Calculations on CdPbS2 (Cm) with DFT (PBE) (remark: doubtful: it includes the strain energy of another functional's geometry) yield a formation energy of -0.5 eV/atom. Calculations on InBi5 (P-62m) with MACE-MPA-0 (machine-learned potential) (remark: without LO-TO splitting) yield a highest zone-center phonon of 72 cm-1. With HSE06@PBE, we obtain for LaSiGeTaO8 (I-4m2) a calculated smallest direct gap of 5.134 eV. With DFT (PBE), we obtain for a nanosheet of Sn2VS6 (-1% equibiaxial in-plane strain) (remark: doubtful) a density of states within about 0.2 eV of the Fermi level of 0.425 states/eV per atom, an energy relative to the unstrained cell of 1.905 meV/atom and a mean in-plane stress, positive in tension of -0.867 N/m. Calculations on 3C-SiC (F-43m) (at 5 GPa) with PET-MAD-S 1.6 (machine-learned potential) yield a volume of 10 Å³/atom. Experiment gives SiC (F-43m) at ambient pressure a volume of 10.35 Å³/atom (diffraction). Calculations on LiAlTe2 (lithium aluminum telluride) (R3m) with PET-OMat-S (machine-learned potential) yield a formation energy of -0.6 eV/atom. Calculations on NbAsO5 (niobium oxide arsenate) (Cc) with DFT (PBE) yield a density of 4.660 g/cm³, a mean distance to the nearest neighbour of 1.813 Å, a lattice constant a of 12.64 Å, a lattice constant b of 5.364 Å, a lattice constant c of 5.443 Å and a β of the conventional cell of 106.8 °. With PET-OMat-S+D3(BJ) (machine-learned potential), we obtain for HfZrS4 (P-3m1) a volume of 22 Å³/atom. Calculations on AuLaSb2 (P4/nmm) with r2SCAN meta-GGA yield a density of states within about 0.2 eV of the Fermi level of 0.243 states/eV per atom, a shear modulus (Hill average) of 26.01 GPa, a Young's modulus (Hill average) of 69.54 GPa, an elastic constant C11 of 120.4 GPa, an elastic constant C12 of 51.89 GPa and an elastic constant C13 of 52.44 GPa. With DFT (PBE), we obtain for ZnSiN2 (zinc silicon nitride) (R3m) (remark: doubtful) a static dielectric constant of 11. Calculations on ordered Sn0.2Si0.8C (P3m1) with GLLB-SC yield a calculated band gap of 1.8 eV. Calculations on ZnCu (R-3m) with DFT (PBEsol) yield a volume of 12 Å³/atom. Measurements on ZnCu (Pm-3m) find a volume of 12.77 Å³/atom (diffraction). With DFT (PBEsol), we obtain for ilmenite-type manganese metastannate ((0001) biaxial strain, ε = +3%) a largest spin moment on one atom of 4.036 μB, an energy relative to the unstrained cell of 19.33 meV/atom and a mean in-plane stress, positive in tension of 8.540 GPa. Calculations on CrI2 (P21) (+4.5% biaxial strain in the (010) plane) with r2SCAN+D3(BJ) yield a lattice constant a of 4.085 Å, a lattice constant b of 13.19 Å, a lattice constant c of 4.425 Å, a density of 4.787 g/cm³, a mean distance to the nearest neighbour of 2.774 Å and a shortest distance from I to its first shell of neighbours of 2.774 Å. In experiments on unstrained CrI2 (monoclinic, C2/m), the density is 5.196 g/cm³. With DFT (PBEsol), we obtain for Sr2RhO4 (distrontium rhodate) (I4/mmm) a density of states within about 0.2 eV of the Fermi level of 0.477 states/eV per atom, a spin polarisation near the Fermi level of -36.82 % and a largest spin moment on one atom of 0.639 μB. With PET-OMat-S (machine-learned potential), we obtain for wurtzite aluminum nitride (uniaxially strained by +2% along [0001]) a volume of 11 Å³/atom. Experiment gives unstrained AlN (P63mc) a volume of 10.43 Å³/atom (diffraction).